First-principles data

formula & symmetry & system & method & remark & result & observed \\
\hline
MgCdZn2O4 & P3m1 & -2% uniaxial strain along [11-20] & DFT (PBE) & - & average volume per atom 13.3 Å3/atom & - \\
B2 AgMg & - & - & MACE-MPA-0 (machine-learned potential) & - & average volume per atom 18.5 Å3/atom & volume 17.64 Å³/atom (diffraction) \\
4H-Cu & P63/mmc & +1% uniaxial strain along [11-20] & DFT (LDA) & - & mean transverse strain ε_trans -0.360 % & - \\
NbW₂ & Fmmm & +1.6% biaxial strain in the (001) plane & DFT (PBE) & - & DOS within ~0.2 eV of EF 0.471 states/eV per atom; mean magnitude of the group velocity on the Fermi surface 7.485 10⁵ m/s; strain energy Es 9.910 meV/atom; ⟨σ∥⟩ (tension positive) 5.821 GPa & - \\
LaYAl₂O₆ & P4/mmm & at 10 GPa & DFT (PBEsol) & - & calculated minimum direct band gap 3.485 eV & - \\
HfN & P6₃/mmc & started as P63/mmc & DFT (r2SCAN) & - & DOS within ~0.2 eV of EF 0.236 states/eV per atom; mean magnitude of the group velocity on the Fermi surface 7.325 10⁵ m/s & - \\
MoRu & P4/mmm & on the lattice of MoCu & DFT (PBEsol) & - & ⟨dNN⟩ 2.562 Å; average Ru-site bond length (12 nearest neighbors) 2.669 Å & - \\
BaSnF6 & R-3 & +0.75% biaxial strain in the (0001) plane & DFT (PBE) & - & calculated bandgap 4.99 eV & - \\
AlGa2As3 & Imm2 & - & DFT (PBE) & - & mass density 4.579 g cm⁻³; ⟨dNN⟩ 2.482 Å; a 4.060 Å; unit cell dimension b 12.18 Å; c-axis length 5.738 Å; average Al-site bond length (4 nearest neighbors) 2.480 Å & - \\
LiAg₄Sb₂ & R-3m & - & vdW-DF-C09 & doubtful: it includes the strain energy of another functional's geometry & formation enthalpy -0.06 eV atom⁻¹ & - \\
AgLi₃H₈N₄ & I-4 & - & WC & - & calculated bandgap 1.76 eV & - \\
CoFe & Cmmm & +1.5% uniaxial strain along [100] & WC & - & total magnetic moment per atom 2.15 μ_B/atom & unstrained CoFe (ordered CsCl type, Pm-3m): saturation moment per atom 2.5 μB (298 K, atomically ordered, approximate value) \\
Pb₆SiO₈ & P6₃mc & on the lattice of Sn6SiO8 & HSE06@PBE & - & calculated minimum direct band gap 2.871 eV & - \\
IrMoO₅ & Amm2 & +2.4% biaxial strain in the (001) plane, other dimensions held & DFT (r2SCAN) & - & ⟨dNN⟩ 1.917 Å; min. Ir–1NN distance 1.927 Å; longest Ir bond length in the first coordination shell 2.052 Å & - \\
Mg₄S₃Te & P3m1 & - & PET-MAD-S 1.6 (machine-learned potential) & - & compression modulus 51 GPa & - \\
Na3MnCPO7 & P21/m & -0.8% uniaxial strain along [010] & MACE-MPA-0 (machine-learned potential) & - & strain energy Es 0.192 meV/atom; stress along the uniaxial loading direction (positive for tension) -0.628 GPa & - \\
Pt₄S₃Se₄Te & Pm & +1% biaxial strain in the (001) plane & rev-vdW-DF2 & - & average volume per atom 21.7 Å3/atom & - \\
Ta₅P₆ & P6₃/mcm & +3% uniaxial strain along [11-20] & PET-OMat-S (machine-learned potential) & - & average volume per atom 17.0 Å3/atom & - \\
BaCdF₄ & R-3m & - & PET-MAD-S 1.6 (machine-learned potential) & - & arithmetic mean of the Voigt and Reuss shear moduli 12.69 GPa; Young's modulus (Voigt–Reuss–Hill average) 36.09 GPa; elastic stiffness c11 84.62 GPa; elastic stiffness c12 76.49 GPa; elastic stiffness c13 61.09 GPa; elastic stiffness c33 125.0 GPa & - \\
SrZrO₃ & R3m & on the lattice of SrTiO3 & DFT (PBE) & - & lowest zone-centre optic mode frequency (negative when imaginary) -131.5 cm-1 & - \\
Hg₃STe₂ & P3m1 & +0.75% uniaxial strain along [0001] & PET-OMAD-S (machine-learned potential) & without LO-TO splitting & highest Γ-point phonon frequency 237 cm-1 & - \\
Cs₂SrSnCl₆ & P4/mmm & - & DFT (PBE) & - & formation enthalpy -2.09 eV atom⁻¹ & - \\
Sc₂Ge₂Se₅ & P-3m1 & - & GW (G0W0@PBEsol) & - & calculated minimum direct band gap 1.070 eV & - \\
Li₂AlBZrO₆ & R3m & - & PBE0@PBE & - & calculated minimum direct band gap 5.456 eV & - \\